Simulation summary

[HSE06] GaAl2P3 (Cc): shortest Al nearest-neighbour distance = 2.366 Å, longest Al–neighbour distance in the first coordination sphere = 2.368 Å
[HSE06+D3] RuO4 (C2/c), under biaxial strain of +1% in the (001) plane: a = 9.497 Å, cell length b = 4.562 Å, cell length c = 8.601 Å, ρ_calc = 3.296 g/cm^3, mean nearest-neighbour distance = 1.670 Å, shortest O nearest-neighbour distance = 1.670 Å [measured: unstrained RuO4 (monoclinic, C2/c): density 3.29 g/cm³ (298 K)]
[r2SCAN+D3(BJ)] Ge2H6O2Se (Cmcm): formation energy per atom = 0.00 eV per atom
[MACE-MPA-0 (machine-learned potential)] Ti2Cu3Ag3 (Pmm2), under biaxial strain of +2.4% in the (001) plane: cell volume per atom = 15.8 A^3/atom
[PBEsol] Nb5W4Co (P4/mmm), under biaxial strain of +1.5% in the (100) plane (remark: not the ground state; doubtful): cell volume per atom = 16.3 A^3/atom
[TASK] Mn2Ru5RhGa4 (Cm), under biaxial strain of +3% in the (010) plane (remark: not the ground state): magnetic moment per atom = 0.49 Bohr magnetons per atom
[HSE06+D3] Ge2H4O2SSe (Pc), under 4 GPa pressure: longest H–neighbour distance in the first coordination sphere = 1.513 Å, volume change = -15.56 %
[N12-SX] Sc3SbIn2F14 (Imm2): calculated lowest direct bandgap = 5.233 eV, median optical transition energy = 9.380 eV
[r²SCAN] cubic CaRuO3: cell volume per atom = 11.8 A^3/atom [measured: CaRuO3 (Pnma): volume 11.29 Å³/atom (diffraction)]
[PET-OMat-S (machine-learned potential)] PtInPb (P4/nmm): lowest zone-centre optic mode frequency (negative when imaginary) = 46.86 cm^-1
[MS-B86bl] NaRuFeP2 (I-4m2): cell volume per atom = 14.6 A^3/atom
[r²SCAN] pyrite-type LiO2, under 5 GPa pressure: a = 4.658 Å, ρ_calc = 2.559 g/cm^3, mean nearest-neighbour distance = 1.565 Å, shortest O nearest-neighbour distance = 1.338 Å, longest O–neighbour distance in the first coordination sphere = 1.338 Å, volume change = -6.912 %
[r²SCAN] RhNiCuPt2 (P3m1), under 3 GPa pressure: electronic density of states near the Fermi level (within about 0.2 eV) = 0.880 states/eV per atom, spin polarization ratio near the Fermi energy = -35.90 %, largest on-site spin moment = 1.070 μ_B
[LDA] Rh2Au4In7Sn (Pm) (remark: doubtful: it includes the strain energy of another functional's geometry): formation energy per atom = -0.17 eV per atom
[r²SCAN] SrLaFe2O5 (P4/mmm): cell volume per atom = 13.0 A^3/atom
[r2SCAN+SOC] L21 InMnAu2, lattice parameters set to MgMnAu2 values: electronic density of states near the Fermi level (within about 0.2 eV) = 0.330 states/eV per atom, largest on-site spin moment = 4.039 μ_B, largest orbital moment magnitude on any atom = 0.015 μ_B